We ran PBEsol on Al2LaSbO6 (P4/mmm) (SL with (m, n) = (2, 2)) (remark: doubtful) and found that its hole mass (harmonic mean over directions) is 1.196 m_e. When a nanosheet of CdBr2 is calculated with PBE+D3, the ionization potential is 7.19 eV. When a sheet of Ga2TeSe (two layers, turned 180°, Te over Ga) is calculated with PBE+D3(BJ) (remark: doubtful), the electron affinity is 4.53 eV. When CdNiS2 (P3m1) is calculated with LDA (remark: doubtful: it relaxed to a cell whose proportions differ from the given one's by over 8%), the density of states within about 0.4 eV of the Fermi level is 0.805 states/eV per atom and the largest spin moment on one atom is 0.000 μB. We ran PBE on ZrTi (P-6m2) (SL with (m, n) = (3, 3)) and found that its theoretical band gap is 0.00 eV. When PbMgSe2 (P6_3mc) is calculated with PBE (remark: doubtful: it includes the strain energy of another functional's geometry), the formation energy is -0.78 eV per atom. When Na2TaNbO6 (Pmm2) (SL with (m, n) = (2, 2)) is calculated with r2SCAN, the mean distance from Ta to its 6 nearest neighbours is 1.983 Å. We ran PBE on Mn6AgZnN2 (P4/mmm) and found that its density of states within about 0.4 eV of the Fermi level is 0.836 states/eV per atom, its spin polarisation near the Fermi level is -12.98 % and its largest spin moment on one atom is 3.143 μB. When TaTiNb2Re4 (P2/m) (SL with (m, n) = (1, 1)) is calculated with r2SCAN, the density of states within about 0.4 eV of the Fermi level is 0.511 states/eV per atom. When Hf3ZrC2N2 (Pm) is calculated with PBE (remark: doubtful: it includes the strain energy of another functional's geometry), the formation energy is -1.39 eV per atom. When half-Heusler LuPtBi (F-43m) is calculated with PBE, the lattice constant a is 6.667 Å, the density is 12.98 g/cm³, the mean distance to the nearest neighbour is 2.887 Å and the mean distance from Lu to its 4 nearest neighbours is 2.887 Å. In experiments on it, a = 6.578 Å (single crystal, X-ray diffraction). We ran r2SCAN+rVV10 on HfTiN2 (C2/m) and found that its density of states within about 0.4 eV of the Fermi level is 0.387 states/eV per atom.